Calculated properties

Compound; Space group; System; Functional; Remark; Result; observed
LiZnN; F-43m, no. 216; +0.5% strain applied along the [111] axis; DFT (PBEsol); -; "cell parameter a 4.863 Å; crystallographic density Dx 4.985 g cm⁻³; mean nearest-neighbour distance 2.103 Å; shortest center-to-vertex distance in the Zn coordination polyhedron 2.103 Å; longest Zn–X distance (X = first-shell neighbor) 2.113 Å; mean transverse strain ε_trans -0.123 %"; "unstrained LiZnN (antifluorite type, F-43m): density 4.61 g/cm³; unstrained LiZnN (fluorite type, F-43m): a = 4.877 Å"
rock-salt ZrN; Fm-3m, no. 225; (110) plane strained biaxially by -1.6%; r2SCAN meta-GGA; -; "dimensionless electron–phonon coupling λel-ph 0.806; mean free path le of conduction electrons at 300 K 5.177 nm"; unstrained ZrN (Fm-3m): electron–phonon coupling constant 0.627 (by McMillan's formula from the critical temperature)
BaAuO2; P6_3/mmc, no. 194; -; r2SCAN meta-GGA; without LO-TO splitting; highest Γ-point phonon frequency 695 cm⁻¹; -
Nb2VRh; P4/mmm, no. 123; -; rVV10; -; V/N 16.4 Å³/atom; -
ZnTe; P6_3mc, no. 186; P = 2 GPa; DFT (PBEsol); without LO-TO splitting; highest Γ-point phonon frequency 211 cm⁻¹; ZnTe (zinc blende, F-43m) at ambient pressure: highest zone-centre phonon 177 cm⁻¹ (single crystal, 300 K, off-resonance Raman)
Sr2ZnAl; R3m, no. 160; -; vdW-DF2; -; V/N 36.9 Å³/atom; -
Ru2N; R-3m, no. 166; P = 8 GPa; PET-OMat-S (machine-learned potential); -; wavenumber of the lowest-lying optical phonon at the Brillouin zone centre (negative if imaginary) 148.2 cm⁻¹; -
YTlGeI6; P312, no. 149; -; DFT (PBEsol); without LO-TO splitting; highest Γ-point phonon frequency 172 cm⁻¹; -
NaLiTiF6; P312; -; rSCAN; -; calculated Eg^dir 5.410 eV; -
CaYCo2Ge2; P-3m1, no. 164; -; r2SCAN meta-GGA; doubtful: it relaxed to a cell whose proportions differ from the given one's by over 8%; E_form -0.39 eV/atom; -
Sr4ZnIn; P4/mmm, no. 123; -; DFT-LDA; -; V/N 33.5 Å³/atom; -
Ba4PoTe3; Pm-3m, no. 221; -; DFT (PBEsol); -; V/N 42.4 Å³/atom; -
Y3PdNiCuAl3; P-6, no. 174; -; DFT (PBEsol); -; "DOS near EF (about ±0.2 eV) 0.767 states/eV per atom; modulus of rigidity (Hill average) 33.64 GPa; VRH Young's modulus 90.46 GPa; elastic modulus C11 134.3 GPa; elastic modulus C12 62.42 GPa; elastic modulus C13 90.92 GPa"; -
Cu2SnSTeSe; P2_1, no. 4; -; MACE-MPA-0 (machine-learned potential); -; E_form -0.24 eV/atom; -
Sr2MnO2Cl2; I4/mmm, no. 139; -1.6% strain applied along the [001] axis; r2SCAN meta-GGA; -; mean transverse strain ε_trans 0.233 %; -
ScZr2N3; P-3m1, no. 164; -; DFT (PBEsol); -; "ρ0λ along c 13.27 10⁻¹⁶ Ω m²; ν (Hill average) 0.225; isotropic aggregate VP 8.568 km s⁻¹; vt (polycrystal) 5.104 km s⁻¹; elastic Debye temperature θD 743.7 K"; -